First-principles data

Crystal & Space group & System & experimental value & Theory & Remark & Result \\
\hline
ordered PbGe$_{0.25}$Sn$_{0.75}$ & #3 & - & - & PET-OMat-S (machine-learned potential) & - & mean atomic volume 38 Å3/atom \\
α-Si3N4 & P31c & -0.5% uniaxial strain along [0001] & unstrained Si3N4 (P31c): optical gap = 5.6 eV (powder, diffuse reflectance edge) & DFT (PBEsol) & - & computed lowest direct band-gap energy E$_{dir}$ 4.538 eV \\
GaAl4P2Sb3 & R3m & -1.5% biaxial strain in the (10-10) plane & - & DFT (PBEsol) & - & E$_{strain}$ 4.670 meV atom⁻¹; avg. in-plane stress (+ = tension) -1.960 GPa \\
L10 PtZn & P4/mmm & -0.5% biaxial strain in the (001) plane & - & DFT (PBE) & - & softest optical mode frequency at q = 0 (negative if unstable) 148.1 cm-1 \\
C15 HfMo$_2$ & - & - & - & DFT (r2SCAN) & - & softest optical mode frequency at q = 0 (negative if unstable) 142.7 cm-1 \\
SnSi$_5$C$_6$ & #8 & - & - & DFT (PBEsol) & - & average electron effective mass 0.30 m₀ \\
Ti$_2$Ag & #139 & - & - & DFT (PBE) & - & density of states within about 0.2 eV of the Fermi energy 0.759 states/eV per atom; ⟨v$_F$⟩ 3.138 10⁵ m/s \\
ordered Ge$_{0.5}$Si$_{0.5}$O$_2$ & #65 & - & - & GW (G0W0 from PBE) & - & computed lowest direct band-gap energy E$_{dir}$ 5.370 eV \\
ordered Sn$_{0.5}$Si$_{0.5}$C & #156 & -3% uniaxial strain along [1-100] & - & PET-MAD-S 1.6 (machine-learned potential) & - & mean atomic volume 13 Å3/atom \\
Ba4Hf2ZrTiO12 & I4mm & -1.5% uniaxial strain along [100] & - & hybrid DFT (HSE06) & - & computed lowest direct band-gap energy E$_{dir}$ 4.253 eV \\
NbAsO$_5$ & #9 & - & - & DFT (r2SCAN) & doubtful: it includes the strain energy of another functional's geometry & enthalpy of formation -2.0 eV/atom \\
ordered Hf$_{0.5}$Zr$_{0.5}$GeO$_4$ & #82 & +1.5% biaxial strain in the (100) plane & - & SevenNet-l3i5 (machine-learned potential) & - & mean atomic volume 11 Å3/atom \\
ScInAl$_2$O$_6$ & #146 & - & - & SevenNet-l3i5+D3(BJ) (machine-learned potential) & - & enthalpy of formation -2.8 eV/atom \\
FePtPd6 & Cmcm & - & - & DFT (PBEsol) & - & mean atomic volume 14 Å3/atom \\
ordered Mg$_{0.5}$Zn$_{0.5}$O & #166 & +2% biaxial strain in the (0001) plane & - & CHGNet 0.3.0 (machine-learned potential) & - & mean atomic volume 10 Å3/atom \\
ordered Ba$_{0.5}$Sr$_{0.5}$Ge$_3$ & #225 & - & - & DFT (r2SCAN) & - & enthalpy of formation 0.0 eV/atom \\